A15 Cr₃Rh, -0.5% biaxial strain in the (001) plane | SevenNet-l3i5 (machine-learned potential) | cell volume per atom 12.4 Å³/atom
ordered Sn₀.₂Ge₀.₈Se [C2/m, #12], +1% uniaxial strain along [100] | MACE-MPA-0 (machine-learned potential) | cell volume per atom 23.7 Å³/atom
C₁₆H₈N₂ [P1̄, #2], at 1.5 GPa | PET-MAD-S 1.6+D3(BJ) (machine-learned potential) | cell volume per atom 9.3 Å³/atom; vs measured: C16H8N2 (P-1) at ambient pressure: volume 10.38 Å³/atom (103 K, diffraction)
ordered ZnSe₀.₂₅Te₀.₅S₀.₂₅ [Cm, #8] | optB88-vdW | cell volume per atom 25.2 Å³/atom
ordered Mg₀.₅Zn₀.₅MoN₂ [P3̄m1, #164] | GGA-PBEsol | cell volume per atom 9.8 Å³/atom
Mg₂InSbO₆ [R3, #146] | optPBE-vdW | cell volume per atom 11.6 Å³/atom
HfAu₅Zn₄ [P4/mmm, #123], +2% biaxial strain in the (001) plane | GGA-PBEsol | cell volume per atom 16.1 Å³/atom
copper vanadium selenide [Pmn2₁, #31] | GGA-PBEsol | cell volume per atom 20.4 Å³/atom
Fr₂AsOF₅ [I4mm, #107], at 3 GPa | r2SCAN+D3(BJ) | cell volume per atom 19.1 Å³/atom
Nb₂B₃ [Cmcm, #63] | PET-MAD-S 1.6 (machine-learned potential) | cell volume per atom 10.2 Å³/atom
Ag₆ZnGa [P4/mmm, #123] | PET-MAD-S 1.6 (machine-learned potential) | cell volume per atom 16.8 Å³/atom
Co₄Pd [R3̄m, #166], no spin | optB88-vdW | cell volume per atom 11.5 Å³/atom
Fe₂Ni₉Ge [P4/mmm, #123] | MACE-MPA-0 (machine-learned potential) | cell volume per atom 11.3 Å³/atom
ordered Sn₀.₈Ge₀.₂Te [I4, #79], +2% biaxial strain in the (001) plane | GGA-PBEsol | cell volume per atom 31.2 Å³/atom
ordered Mg₀.₂₅Hg₀.₅Zn₀.₂₅Te [P3m1, #156] | PET-OMAD-S (machine-learned potential) | cell volume per atom 32.6 Å³/atom
ordered CdS₀.₂₅Se₀.₂₅Te₀.₅ [Pmm2, #25] | Stillinger-Weber (force field) | cell volume per atom 29.9 Å³/atom